| Crystal | Space group | Case | Method | Remark | Result | experiment |
|---|---|---|---|---|---|---|
| Rh | - | (311) surface plane, 4.6 Å slab | BLYP | - | specific surface energy 1.86 J m⁻² | - |
| tetragonal ZrS | P4/nmm, No. 129 | - | SevenNet-0 (machine-learned potential) | - | mean atomic volume 18.4 Å^3/atom | volume = 19.88 Å³/atom (diffraction) |
| monoclinic Ni₃Fe₂Mn | P2/m, No. 10 | (001) surface plane, 12.2 Å slab | DFT-LDA | - | magnetization M 1.55 μ_B/atom | - |
| CsKBa4As2Br4 | Imm2 | - | SCAN | doubtful: it includes the strain energy of another functional's geometry | ΔHf -1.85 eV atom⁻¹ | - |
| FeB-type HfSi | - | Zr replacing Hf, 1 of 16 replaced | r2SCAN meta-GGA | - | substitution energy E_sub -0.25 eV | - |
| tetragonal Ga₃AsSb₂ | I4̄m2, No. 119 | (100) surface plane, 4.2 Å slab | DFT-LDA | - | E_vac − E_VBM 5.02 eV | - |
| monoclinic GaTaAs | C2, No. 5 | - | MACE-MPA-0 (machine-learned potential) | - | B0 200 GPa | - |
| tetragonal V₄SrNa₂O₁₂ | P4/nbm, No. 125 | - | r2SCAN+rVV10 | doubtful: it includes the strain energy of another functional's geometry | ΔHf -2.68 eV atom⁻¹ | - |
| B1 NaBr | - | - | DFT (PBE) | - | a-axis lattice constant 6.035 Å | a = 5.94 Å (NaCl structure, x-ray diffraction) |
| rhombohedral Ge₃Si | R3m, No. 160 | Al replacing Ge (next to 4 Ge), 1 of 48 replaced | DFT (PBE) | - | substitution energy E_sub 0.22 eV | - |
| trigonal MoWN₂ | P3̄m1, No. 164 | (101̄0) surface plane, 7.3 Å slab | DFT (PBEsol) | - | specific surface energy 2.30 J m⁻² | - |
| MnP-type PdSi | Pnma | (100) surface, 8.3 Å film | DFT (PBEsol) | - | nearest-neighbor distance averaged over all atoms 2.401 Å; z_max − z_min of the slab's atomic positions 7.258 Å; shortest interatomic distance 2.360 Å | - |
| tetragonal Al₅AgMoW | P4/mmm, No. 123 | - | r2SCAN meta-GGA | doubtful: the average over energy may be far from the value at the Fermi level itself, and can even change the other way | electronic density of states near the Fermi level (within about 0.4 eV) 0.173 states/eV per atom | - |
| trigonal NbYBe₂Si₂ | P3̄m1, No. 164 | (112̄0) surface plane, 5.6 Å slab | DFT (PBE) | - | nearest-neighbor distance averaged over all atoms 2.405 Å; z_max − z_min of the slab's atomic positions 4.065 Å; shortest interatomic distance 2.242 Å | - |
| rhombohedral ZnGaScO₄ | R3m, No. 160 | - | r2SCAN meta-GGA | - | ΔHf -2.59 eV atom⁻¹ | - |
| Al5P2As3 | Imm2 | (100) surface, 7.9 Å film | HSE06@PBE | - | calculated minimum direct band gap 1.968 eV | - |
| tetragonal Zr₄CAs₄ | I4/mmm, No. 139 | (100) surface plane, 9.3 Å slab | DFT (PBE) | - | electron affinity 4.13 eV | - |
| monoclinic SiGe₅N₈ | Pm, No. 6 | Bi replacing Ge (site 5 of 5), 1 of 10 replaced | r2SCAN meta-GGA | doubtful: the moment doesn't fit the electron count, so bands are partly filled on this k-mesh | total spin moment per cell 0.721 μ_B; maximum local spin moment 0.142 μ_B | - |
| tetragonal Ni₄HfAs₂ | P4₂/mnm, No. 136 | (001) surface plane, 9.4 Å slab | DFT (PBE) | - | electronic density of states near the Fermi level (within about 0.2 eV) 0.814 states/eV per atom | - |
| Al4GaAs5 | Cm | - | DFT (PBEsol) | - | mean atomic volume 22.9 Å^3/atom | - |
| tetragonal ScLiO₂ | P4₁2₁2, No. 92 | (001) surface plane, 9.9 Å slab | DFT (PBEsol) | - | calculated band gap Eg 3.47 eV | - |
| Cs2ClBr | R-3m | - | DFT (PBE) | - | average electron effective mass 0.40 m0 | - |
| monoclinic Al₂Ga₂InSb₅ | Cm, No. 8 | - | DFT (PBE) | - | density ρ 4.866 g/cm³; nearest-neighbor distance averaged over all atoms 2.708 Å; a-axis lattice constant 23.16 Å; b 4.460 Å; c-axis lattice parameter 6.296 Å; conventional unit cell angle β 105.8 ° | - |
| alpha-alane (AlH₃) | - | (112̄0) surface plane, 8.8 Å slab | DFT (PBE) | - | calculated minimum direct band gap 2.622 eV | bulk AlH3 (R-3c): optical gap = 3.72 eV (powder, UV-vis diffuse reflectance absorption edge) |